Pb2HfZrO6 (Imm2)
functional: r²SCAN
formation energy: -2.69 eV/atom

tetragonal ordered Ge0.5Si0.5C (#115), at 10 GPa
functional: r²SCAN
volume: 10.6 Å³/atom

PbPtO4 (I41md), on the lattice of SnPtO4
functional: PBEsol
remark: without LO-TO splitting
highest zone-center phonon frequency: 806 cm-1

trigonal MgTlO6I (#149), at 8 GPa
functional: r²SCAN
remark: without LO-TO splitting
highest zone-center phonon frequency: 750 cm-1

orthorhombic ScZnRhO4 (#74), biaxial ε∥ = -0.75%, (100) plane
functional: r²SCAN
remark: doubtful
mean electronic relative permittivity: 5.409
long-wavelength refractive index (mean over directions): 2.326

D022 WNi3, at 5 GPa
functional: optB86b-vdW
volume: 11.5 Å³/atom

ferroelectric LiTaO3
functional: PBEsol
lowest optical phonon at the zone centre (negative if imaginary): 138.5 cm⁻¹
mean electronic relative permittivity: 5.101
long-wavelength refractive index (mean over directions): 2.258
birefringence (extraordinary less ordinary index): 0.024
expt.: electronic permittivity = 4.5 (single crystal, in the basal plane, 300 K, infrared reflectivity fit), refractive index = 2.18, size of the birefringence = 0.006 (single crystal, at 589 nm)

cubic Cd2C (#225)
functional: HISS
volume: 16.1 Å³/atom

tetragonal Sc4HfRu (#123)
functional: PBEsol+DMFT
largest lasting moment of a d shell in the paramagnet: 0.000 μB
largest instantaneous moment of a d shell: 1.431 μB
mass enhancement of the quasiparticles: 1.003

orthorhombic ordered InTe0.5S0.5 (#31), uniaxial strain ∥ [001]: +2%, transverse dimensions constant
functional: r²SCAN+D4
mean electronic relative permittivity: 9.776
long-wavelength refractive index (mean over directions): 3.127

ZnSc2Au (Fm-3m)
functional: r²SCAN-L
volume: 19.0 Å³/atom

half-Heusler ScPdBi (F-43m)
functional: r²SCAN
density: 8.805 g/cm³
mean distance to the nearest neighbour: 2.805 Å
lattice constant a: 6.478 Å
mean distance from the Sc site to its 4 nearest neighbours: 2.805 Å
expt.: a = 6.427 Å (powder X-ray diffraction)